Calculated properties

PET-OMat-S (machine-learned potential) predicts that Li$_{2}$Rb$_{2}$SeS (P2$_{1}$/m) (4 + 4 superlattice) has a volume of 25.7 Å³/atom. DFT-LDA gives MoZnSrBaO$_{6}$ (F$\bar{4}$3m) (1 + 1 superlattice) a density of 6.471 g/cm³, a mean distance to the nearest neighbour of 2.096 Å, a lattice constant a of 7.911 Å, a mean distance from Sr to its 12 nearest neighbours of 2.798 Å and a mean distance from Ba to its 12 nearest neighbours of 2.798 Å. DFT (PBE) gives Pb$_{2}$Mn$_{3}$V$_{3}$ (P$\bar{6}$m2) (remark: doubtful: it includes the strain energy of another functional's geometry) a formation energy of 0.28 eV/atom. revPBE gives c-HfO$_{2}$ an electron effective mass of 0.84 m_e. DFT (PBEsol) predicts that Ca$_{2}$TeSe (P4/mmm) (1 + 1 superlattice) (remark: doubtful) has an electron effective mass of 0.34 m_e. PBE+D3(BJ) predicts that a nanosheet of InSbSeTe$_{2}$ (two layers, turned 180°, Te over Se) (remark: doubtful) has an electron affinity of 5.17 eV. r2SCAN meta-GGA predicts that In$_{6}$PNAs$_{4}$ (Pmm2) (1 + 1 superlattice) has a calculated band gap of 0.00 eV. DFT (PBE) predicts that CoZr$_{2}$P (P2$_{1}$/m) has a density of states within about 0.4 eV of the Fermi level of 0.846 states/eV per atom. mBJ predicts that Cd2ZnHgSe2Te2 (Pm) (1 + 1 superlattice) has a hole mass (harmonic mean over directions) of 0.264 m_e. PBEsol+D4 predicts that a nanosheet of GaInTe$_{2}$ (two layers, parallel, Te over Te) has a binding energy of the two layers of 0.209 J/m². PBE+D3(BJ) predicts that a sheet of InScSTe2 (two layers, turned 180°, S over a deeper Te) (remark: doubtful) has an ionization potential of 4.93 eV. PBE+D3(BJ) gives a nanosheet of GaInSe$_{2}$ (remark: doubtful) an electron affinity of 4.45 eV. Experiment gives Ag (P63/mmc) a volume of 18.04 Å³/atom (diffraction). DFT (PBEsol) predicts that 4H hexagonal Ag has a volume of 16.7 Å³/atom. PW91 gives a nanosheet of TaSTe (two layers, parallel, S over Ta) a density of states within about 0.2 eV of the Fermi level of 0.752 states/eV per atom. PBE+D3 predicts that a nanosheet of BiSbSTe$_{2}$ (remark: doubtful: it includes the strain energy of another functional's geometry) has a formation energy of -0.19 eV/atom. DFT-LDA gives a nanosheet of Bi$_{2}$Se$_{2}$Te (two layers, parallel, Se over Se) a calculated band gap of 0.80 eV.